Calculated properties

r2SCAN gives Ce2O2Cl5 (Cmmm) (biaxially strained by -0.75% in the (010) plane) (remark: doubtful) a density of states within about 0.2 eV of the Fermi level of 0.751 states/eV per atom.
Experiment gives unstrained YC2 (I4/mmm) a band gap of 0 eV (a metal, no gap). r2SCAN predicts that tetragonal yttrium dicarbide (+2% strain along the [110] axis, no transverse cell relaxation) has a calculated band gap of 0.0 eV.
LDA predicts that ordered PuSe0.25S0.75 (Pm-3m) has a volume of 21 Å³/atom.
HSE06 gives BaYSe2H (P4/mmm) (on the lattice of BaYSe2F) an elastic constant C33 of 82.44 GPa, an elastic constant C44 of 18.06 GPa, a Poisson's ratio (Hill average) of 0.241, a longitudinal speed of sound in a polycrystal of 4.223 km/s, a transverse speed of sound in a polycrystal of 2.467 km/s and an elastic Debye temperature of 271.3 K.
N12-SX predicts that ordered TlGaS1.5Se0.5 (R3m) has a calculated band gap of 0.9 eV.
WC predicts that Rb2AgAuH6 (I4/mmm) has a bulk modulus of 16 GPa.
r2SCAN predicts that V2Cr3 (I4/mmm) (biaxially strained by -3% in the (001) plane) has a density of states within about 0.2 eV of the Fermi level of 0.619 states/eV per atom, an energy relative to the unstrained cell of 35.88 meV/atom and a mean in-plane stress, positive in tension of -16.38 GPa.
PET-OMat-S (machine-learned potential) gives CoNi3Cu2 (P3m1) a shear modulus (Hill average) of 79.14 GPa, a Young's modulus (Hill average) of 207.1 GPa, an elastic constant C11 of 319.3 GPa, an elastic constant C12 of 125.5 GPa, an elastic constant C13 of 101.0 GPa and an elastic constant C33 of 329.7 GPa.
SevenNet-l3i5 (machine-learned potential) gives TiMnSb (P4/nmm) ([001], [100] shear strain component = +3.38%) an energy relative to the unstrained cell of 0.633 meV/atom and a shear stress of 0.347 GPa.
PBEsol gives ordered CsEuP0.5As0.5 (P4mm) (at the lattice parameters of Cs2Ca2PAs) a net moment of 2.3 μB/atom.
r2SCAN+D3(BJ) gives HfSnS4 (C2/m) a calculated band gap of 0.4 eV.
GAM predicts that Fe6CoPtNi4 (Amm2) has a net moment of 1.8 μB/atom.
r2SCAN+D3(BJ) gives IAtCl2 (P-1) a calculated band gap of 0.7 eV.
SevenNet-l3i5 (machine-learned potential) predicts that Cd5PbS3Se3 (P3m1) has an energy of formation of -0.6 eV/atom.
LDA predicts that Ti4Mo3 (Cm) has a density of states within about 0.2 eV of the Fermi level of 1.187 states/eV per atom.
HISS predicts that SrPtSn2Ge (I4mm) has a bulk modulus of 79 GPa.
HISS predicts that TiIrGe (Pnma) has a volume of 15 Å³/atom.
MS0 predicts that wurtzite magnesium telluride (P63mc) (uniaxial strain ε = -3% along [11-20]) has a hole mass (harmonic mean over directions) of 0.565 m_e, an energy relative to the unstrained cell of 4.012 meV/atom and a uniaxial stress, positive in tension of -1.266 GPa.
r2SCANh predicts that Zr3SSe5 (Cm) has a calculated band gap of 1.2 eV.
PBEsol gives Y2RePt3Si4 (P-4m2) (remark: without LO-TO splitting) a top optical phonon of 422 cm-1.
r2SCAN predicts that ordered Mg0.5Zn0.375Cd0.125Se (C2) has a hole mass (harmonic mean over directions) of 0.430 m_e.
rVV10 gives CS2 (P42/mnm) (at 2 GPa) a volume of 22 Å³/atom.
r2SCAN predicts that Pd5S (C2/m) has a volume of 15 Å³/atom.
PBEsol predicts that Ga4Al3P3As4 (Imm2) has a hole mass (harmonic mean over directions) of 0.217 m_e.